Simulation summary

formula	space group	case	method	remark	result	measured
NiAs-type IrSn	P6_3/mmc, No. 194	at 3 GPa	DFT-PBEsol	without LO-TO splitting	ω_max(Γ) 183 cm-1	-
Mo3W2Ru	P4/mmm, No. 123	-	optB88-vdW	-	enthalpy of formation 0.1 eV/atom	-
Al4AsSb3	P3m1	-	DFT-r2SCAN	-	enthalpy of formation -0.3 eV/atom	-
RbAuS	P-6m2	-	MS2	-	cell volume per atom 27 A^3/atom	RbAuS (Cmcm): volume = 29.63 Å³/atom (diffraction)
BaCrNiAs2	I-4m2, No. 119	+3.6% biaxial strain in the (100) plane	PBEsol+DMFT	-	calculated electronic band gap 0.0 eV	-
Y2AlC	R-3m, No. 166	-	DFT-PBEsol	-	B0 70 GPa	-
Zn2SnSe4	P-42m	-	AM05	-	cell volume per atom 25 A^3/atom	-
ordered Sc0.625Al0.375N	Pmmm, No. 47	-	DFT-r2SCAN	-	effective mass of electrons 0.28 mₑ	-
InGaAlSb3	Cm, No. 8	-	MACE-MPA-0 (machine-learned potential)	-	Hill shear modulus 22.30 GPa; isotropic Young's modulus in the Voigt–Reuss–Hill (VRH) scheme 57.74 GPa; largest normal-mode wavenumber at the simulation cell's Brillouin-zone center 290.5 cm-1; formation energy referenced to the Cm phases of Ga2AlSb3 and In2AlSb3 2.530 meV atom⁻¹; Poisson's ratio (Hill) 0.294; empirical-model Hv 3.368 GPa	-
BCl3	P6_3/m, No. 176	at 3 GPa	PBEsol+D3	-	lowest zone-centre optic mode frequency (negative when imaginary) 73.81 cm-1	-
Ba2PbGeO6	P2_1, No. 4	-	DFT-r2SCAN	-	speed of sound (shear waves, polycrystal) 2.075 km/s; θD from elastic constants 261.8 K	-
C2HgN2S2	P2_1/c, No. 14	on the lattice of C2HgN2Se2	evGW@r2SCAN	-	calculated electronic band gap 5.8 eV	-
SnPb4Se4Te	R3m, No. 160	-	N12	doubtful: the gap is so narrow that the bands may be inverted	effective mass of electrons 0.12 mₑ	-
NaK2TlBr4	Cmmm, No. 65	-	AM05	doubtful: it includes the strain energy of another functional's geometry	formation energy referenced to the Cmmm phases of NaTl3Br4 and NaK3Br4 -2.724 meV atom⁻¹	-
Ba4SbP	P4/mmm	-	DFT-PBEsol	-	electron-phonon resistivity at 300 K 71 μΩ-cm	-
Zr3Hf2NbN6	P3m1, No. 156	-	HSEsol	-	calculated electronic band gap 0.0 eV	-